Simulation summary

compound & symmetry & case & method & remark & result & measured \\
\hline
CuS & P6$_{3}$mc, #186 & -1.2% (0001) biaxial strain & r2SCAN+D3(BJ)-ATM & - & volume 16.8 Å^3/atom & unstrained CuS (P63/mmc): volume = 17.04 Å³/atom (diffraction) \\
Sc$_{2}$Sn & I4/mmm, #139 & - & PET-OMat-S (machine-learned potential) & doubtful: it relaxed to a cell whose proportions differ from the given one's by over 8% & enthalpy of formation -0.42 eV/atom & - \\
AgPbTeF & P4/nmm, #129 & at 3 gigapascals & r2SCAN & - & total (electronic + ionic) dielectric constant 53.3 & - \\
MgAs$_{2}$O$_{6}$ & P-31m, #162 & uniaxial strain ε = -2.4% along [11-20] & HSE06+BSE & - & refractive index at λ = 589 nm from the Bethe–Salpeter equation 1.903 & - \\
PdNi2Ge4 & R-3m & +3% biaxial strain in the (0001) plane & r2SCAN+rVV10 & - & calculated energy gap 0.00 eV & - \\
TaPt2 & Cmcm & +3% shear strain between [001] and [100] & PET-MAD-S 1.6 (machine-learned potential) & without LO-TO splitting & maximum zone-center phonon frequency (no LO-TO splitting) 178 cm⁻¹ & - \\
BaSrI4 & R-3m & - & PBEsol & - & total (electronic + ionic) dielectric constant 9.2 & - \\
Sc$_{4}$ZrCu & P4/mmm, #123 & - & vdW-DF2 & - & volume 22.7 Å^3/atom & - \\
SrCa$_{2}$NP & P4/mmm, #123 & - & HSE06 & - & enthalpy of formation -0.97 eV/atom & - \\
Zn$_{2}$CdHgS$_{3}$Se & Amm2, #38 & +2.25% (100) biaxial strain & Stillinger-Weber (force field) & - & volume 23.7 Å^3/atom & - \\
B1 TaC & - & under uniaxial strain of +3% in the [111] direction, other dimensions fixed & PET-MAD-S 1.6 (machine-learned potential) & without LO-TO splitting & maximum zone-center phonon frequency (no LO-TO splitting) 486 cm⁻¹ & - \\
InAl$_{2}$NP$_{2}$ & P3m1, #156 & - & PBEsol & - & stiffness matrix element C44 37.11 GPa; ν (Hill average) 0.299; calculated Vickers hardness (empirical relation) 6.747 GPa; polycrystalline longitudinal sound velocity 6.529 km s⁻¹; transverse sound velocity v$_{t}$ of the polycrystalline aggregate 3.499 km s⁻¹; Debye temperature (elastic) 439.4 K & - \\